Calculated properties

Compound & Symmetry & Case & Functional & Remark & Result & experiment \\
\hline
Sc3InS6(0001) surface & R3 & - & DFT-r2SCAN & - & E_surf 0.3 J m⁻² & - \\
CuPd3O4 & Pmna & temperature: 300 & r2SCAN+U & without scattering by spins & r2SCAN+U Boltzmann-transport lattice thermal conductivity κ_l along the highest-κ direction at 300 K 59.36 W/m·K; orientation-averaged κ_ph at 300 K with all elements monoisotopic (Boltzmann transport, r2SCAN with a Hubbard U correction) 61.63 W/m·K; BTE-calculated LTC along the a axis at 300 K using r2SCAN+U 59.36 W/m·K; κ_lat,b (300 K, BTE, r²SCAN+U) 51.18 W/m·K; κ_ph ∥ c (300 K, BTE, r2SCAN with Hubbard U) 58.91 W/m·K & - \\
TlCu3In6SiTe13 & P1 & (111) surface & r2SCAN+rVV10 & may be polar & E_surf 0.4 J m⁻² & - \\
CaCuP & P63/mmc & - & DFT-r2SCAN & - & density 4.07 g/cm³; formation energy ΔE_cp relative to the most competing phases -133 meV atom⁻¹; E_coh 4.13 eV/atom & - \\
magnesium ditelluride & Pbca & - & r2SCAN+rVV10 & - & calculated E_gap 1.2 eV & - \\
Be2SnGeP4 & I-4 & - & TASK & - & calculated E_g,dir^TASK − E_g,fund^TASK 0.33 eV & - \\
Nb12Ge3Sb & Fm-3 & (111) surface & DFT-r2SCAN & - & work function 3.8 eV & - \\
olivine magnesium orthosilicate & - & - & DD-r2SCANH & - & lowest direct band-to-band transition energy minus band gap in DD-r2SCANH 0.00 eV & - \\
mercuric bromide & Pa-3 & - & r2SCAN+rVV10 & - & atomic volume 28 Å3/atom & HgBr2 (Cmc21): volume = 32.73 Å³/atom (diffraction) \\
germanium dibromide(001) surface & P42/mnm & - & DFT-r2SCAN & perhaps lowered by a distortion & E_surf 0.1 J m⁻² & - \\
Bi4O4I3Cl & Amm2 & - & r2SCAN+rVV10 & - & atomic volume 24 Å3/atom & - \\
BaMgCdSb2 & Pnma & temperature: 600, bands: hse06, carriers: electrons, doping: 19 & perturbation theory (r2SCAN) & - & ε_inf specified in the AMSET settings 11.6 & - \\
CdI2-type zirconium diselenide & - & - & full matrix elements in PBEsol, on HSE06's bands & - & electron mobility calculated with full electron–phonon matrix elements 52 cm²/Vs & - \\
Zn2Be11S12 & C2 & - & DFT-r2SCAN & - & net magnetization 0.0 μB/atom & - \\
niobium oxide arsenate & P-1 & compare: structure & DFT (LDA) & - & LDA equilibrium volume 10.27 Å3/atom; LDA formation energy -2.197 eV/atom & - \\
Sc6C2O2N & P-3m1 & spin-orbit: if heavy & DFT-r2SCAN & - & line resistivity at 8 nm linewidth and 300 K (square cross-section, r2SCAN with any spin-orbit coupling correction) 35.9 uOhm cm & - \\
CaY2Au6(112) surface & I4/mmm & - & DFT-r2SCAN & - & E_surf 0.9 J m⁻² & - \\
Ba4PtBi2 & I-42d & (100) surface & r2SCAN+rVV10 & - & E_surf 0.6 J m⁻² & - \\
zirconium silicon telluride & P4/nmm & - & r2SCAN+rVV10 & - & B_0 52 GPa & bulk modulus = 40.9 GPa (single crystal, high-pressure single-crystal X-ray diffraction) \\
Sr2RuC18H18Br4Cl2 & P-1 & - & r2SCAN+rVV10 & - & ΔE_f -0.4 eV/atom & - \\
In2Ta4O11 & R-3c & - & DFT-r2SCAN & - & ΔE_f -2.7 eV/atom & - \\
Li2HgSiTe4 & I-42m & - & HSE06+D3 & - & net magnetization 0.0 μB/atom & - \\
LiCuTe & R-3m & - & DFT-HSE06 & - & calculated E_gap 2.3 eV & - \\
TiNb2V2O6 & Cmcm & (001) surface & r2SCAN+U & - & E_surf 1.8 J m⁻² & - \\